Calculated properties

We ran DFT (r2SCAN) on KLuS$_2$ (R-3m) and found that its volume is 25 Å³/atom. Experimentally, it has a volume of 24.61 Å³/atom (301 K, diffraction). When CaMn$_2$O$_5$ (C2/m) is calculated with r²SCAN+U, the largest atomic moment is 2.48 μB, the magnetisation is 0.00 T and the lead of parallel spins over the best other order is -52 meV per magnetic atom. We ran RPBE against the same mixture on CoPW (Pnma) (compare: mixture) and found that its energy in RPBE above the mixture of its competing phases is -10 meV per atom. We ran our DFT code (PBEsol) on Si: the Si(001) surface with 1 F, 1 Ge and 1 H added, and 1 Si removed, structure 6b2144 and found that its energy from the start is -0.33 eV. We ran r²SCAN+rVV10 on HgHf2CS2 (R-3m) and found that its density is 8.98 g/cm³, its energy above competing phases is 103 meV/atom, its cohesive energy is 5.84 eV/atom and its states at Fermi level is 0.20 per eV per atom. We ran DFT (r2SCAN) on AgAl$_2$Ca (Cmcm) and found that its net moment is 0.0 μB/atom. When the oxygen-bridged dimer HS–Si(O)–O–Si–H on a surface strained by +1% is calculated with VASP (PBE, initial state), the O 1s shift is -0.28 eV, the Si 2p shift of the left atom is 0.91 eV and the Si 2p shift of the right atom is 0.36 eV. When Ba$_2$I$_2$Ir (P-3m1) is calculated with vdW-DF-cx (remark: the magnetic order is undecided), the net moment is 0.2 μB/atom. When GaGeLiO$_4$ (P4$_1$22) is calculated with r²SCAN+rVV10, averaged at 300 K, the mean hole mass is 4.79 mₑ. When the (001) Cd$_3$Ni$_2$Tb$_3$ surface (Amm2) is calculated with learned potential, on a structure that it relaxed and DFT didn't, the adsorption energy of H by a learned potential, on a structure that it relaxed and DFT didn't is -0.41 eV, the adsorption energy of CH3 by a learned potential, on a structure that it relaxed and DFT didn't is 1.10 eV and the adsorption energy of H less that of CH3 by a learned potential, on a structure that it relaxed and DFT didn't is -1.50 eV. When the (116) BiBr$_2$O surface (I4/mmm) is calculated with r²SCAN+rVV10, the surface energy is 0.3 J/m2. We ran DFT (r2SCAN) on Ni7Pb4As6 (R-3m) and found that its net moment is 0.0 μB/atom. We ran r²SCAN+rVV10 on LaPbPd$_2$ (Pmma) and found that its net moment is 0.0 μB/atom. When LuPtSn (F-43m) is calculated with r²SCAN+rVV10, the net moment is 0.0 μB/atom. When HfO2: the (−111) surface of monoclinic HfO2 with 3 O and 2 H added, structure 13740a is calculated with our DFT code (PBEsol), the energy from the start is -1.28 eV. We ran DFT (r2SCAN) on HfNF (Fdd2) and found that its volume is 12 Å³/atom.